Compound & Symmetry & System & Functional & Remark & Cell volume per atom [A^3/atom] & expt. \\
\hline
hafnium(IV) selenide & P-3m1 & at 2 GPa & DFT (LDA) & - & 22.2 & - \\
GeIn$_2$S$_2$Te$_2$ & I-4m2 & - & SevenNet-0 (machine-learned potential) & - & 27.2 & - \\
TiHfSe$_4$ & P2$_1$/m & - & MACE-MPA-0 (machine-learned potential) & - & 22.3 & - \\
FeNiB2 & Amm2 & -0.75% uniaxial strain along [100] & PET-OMat-S (machine-learned potential) & - & 7.9 & - \\
cubic perovskite barium ruthenium trioxide & Pm-3m & - & DFT (r2SCAN) & doubtful & 13.0 & BaRuO3 (R-3m): volume 13.78 Å³/atom (diffraction) \\
Ti2Nb2VN5 & I4mm & - & RPBE & - & 10.2 & - \\
Mn$_2$VBa$_3$O$_9$ & R-3m & - & PBE+U & - & 13.8 & - \\
MoMnN$_2$ & P-6m2 & at 3 GPa & PET-OMat-S (machine-learned potential) & - & 9.2 & - \\
GeSiCSn & P3m1 & - & DFT (r2SCAN) & - & 18.5 & - \\
Zn$_{12}$MoW & R-3m & - & MACE-MPA-0 (machine-learned potential) & - & 16.2 & - \\
body-centered cubic elemental sodium & - & - & WC & - & 37.0 & volume 37.71 Å³/atom (5 K, diffraction) \\
Zn$_4$MgO$_5$ & R3m & -0.5% biaxial strain in the (0001) plane & rigid-ion Morse (force field) & - & 11.7 & - \\
VNb5N6 & P-6m2 & -1% biaxial strain in the (11-20) plane & PET-OMAD-S (machine-learned potential) & - & 10.0 & - \\
WNbZrC$_3$ & P3m1 & - & MACE-MPA-0 (machine-learned potential) & - & 11.5 & - \\
InGa2BN4 & Cm & - & DFT-PBE & - & 11.1 & - \\
CuCrO2 & C2/m & at 10 GPa & MACE-MPA-0 (machine-learned potential) & doubtful: it relaxed to a cell whose proportions differ from the given one's by over 8% & 10.9 & CuCrO2 (R-3m) at ambient pressure: volume 10.91 Å³/atom (diffraction) \\